DFT results

Calculations on rock-salt LiI with vdW-DF2 yield a lattice constant a of 6.158 Å. Experiment gives LiI (Fm-3m) a = 6 Å (rock salt, X-ray diffraction).
With GGA-PBE, we obtain for orthorhombic Cr3B4 (Immm, #71) a volume per atom of 8.0 Å^3/atom. As measured, it has a volume of 8.20 Å³/atom (diffraction).
Calculations on B1 KCl with optB88-vdW (remark: without LO-TO splitting) yield a top zone-centre optical mode of 152 cm-1. In experiments on it, the highest zone-centre phonon is 145.4 cm⁻¹.
With HSE, we obtain for rhombohedral LiBaB9O15 (R-3c, #167) a lattice constant a of 11.056 Å and a c lattice constant of 17.070 Å. In experiments on LiBaB9O15 (R-3c), a = 10.982, c = 17.067 Å (diffraction).
With LDA, we obtain for tetragonal VMoO5 (P4/n, #85) a computed Eg of 0.00 eV. In experiments on it, the band gap is 1.6 eV (photoacoustic spectroscopy).
Calculations on cubic PrH2 (Fm-3m, #225) with optB86b-vdW yield a volume per atom of 14.1 Å^3/atom. Measurements on it find a volume of 13.99 Å³/atom (diffraction).
With rVV10, we obtain for rock-salt NbC (Fm-3m) a lattice constant a of 4.518 Å. As measured, it has a = 4.46 Å (fcc, pyrolytic deposit).
Calculations on orthorhombic CrCl2 (Pnnm, #58) with revPBE (remark: it relaxed far from the starting structure) yield a Cr spin moment of 3.33 μ_B. In experiments on it, the ordered moment is 3.86 μB (distorted rutile, for Cr).
With revPBE, we obtain for smithsonite (ZnCO3) a computed Eg of 3.54 eV.
Calculations on trigonal Pd2In3 (P-3m1, #164) with RPBE yield a lattice constant a of 4.675 Å and a c lattice constant of 5.645 Å. In experiments on it, a = 4.53, c = 5.5 Å (D5_13 type).
Calculations on hexagonal TbInO3 (P63cm, #185) with GGA-PBEsol yield a volume per atom of 14.0 Å^3/atom. As measured, it has a volume of 14.14 Å³/atom (273 K, diffraction).
Calculations on AuCu3-type UAl3 with rev-vdW-DF2 yield a U spin moment of 2.04 μ_B.
With r2SCAN-L, we obtain for marcasite-type OsP2 a ΔEf of -0.52 eV per atom. In the lab, it shows a formation enthalpy of -33 kcal/mol (298 K).
Calculations on lillianite Pb3Bi2S6 with optB88-vdW yield a lattice constant a of 4.121 Å, a cell length b of 13.570 Å and a c lattice constant of 20.831 Å. In experiments on it, a = 4.09, b = 13.58, c = 20.51 Å (diffraction, on the paper's own axes).
Calculations on GdAs (Fm-3m) with rev-vdW-DF2 yield a Gd spin moment of 6.93 μ_B.
With r2SCAN0, we obtain for cubic Gd3Ga5O12 (Ia-3d, #230) (r2SCAN-optimized structure) a computed minimum direct band gap of 6.31 eV. As measured, it has a band gap of 5.66 eV (single crystal, spectroscopic ellipsometry and transmittance).
With HSEsol, we obtain for monoclinic BaGa4Se7 (Pc, #7) a computed minimum direct band gap of 2.57 eV. Measurements on BaGa4Se7 (Pc) find a band gap of 2.64 eV.
With r2SCAN+D4, we obtain for Co2FeGa (Fm-3m) a ΔEf of -0.27 eV per atom. As measured, it has a formation enthalpy of -103 kJ/mol (give or take 0.027, at 298 K, by direct synthesis calorimetry).
Calculations on NaBH4 (P42/nmc) with PBE0 (remark: in the model cell's axes, which needn't be the real crystal's) yield an elastic constant C11 of 38.8 GPa, an elastic constant C12 of 6.4 GPa, an elastic constant C13 of 12.4 GPa, an elastic constant C33 of 42.6 GPa, an elastic constant C44 of 9.6 GPa and an elastic constant C66 of 6.3 GPa.
With mTASK, we obtain for anti-La2O3-type Mg3Sb2 (geometry from r2SCAN plus rVV10 nonlocal correlation) a computed minimum direct band gap of 2.88 eV.
Calculations on CrB-type YSi with PBE0 yield a volume per atom of 21.5 Å^3/atom.
With RPBE, we obtain for monazite-type EuPO4 a computed Eg of 0.00 eV.
Calculations on B2 LuIr (Pm-3m) with AM05 yield a ΔEf of -0.82 eV per atom. Measurements on it find a formation enthalpy of -171 kJ/mol (298 K, high temperature calorimetry).
With r2SCAN0, we obtain for triclinic K2Mn(SO4)2·2H2O (P-1, #2) a computed Eg of 7.17 eV.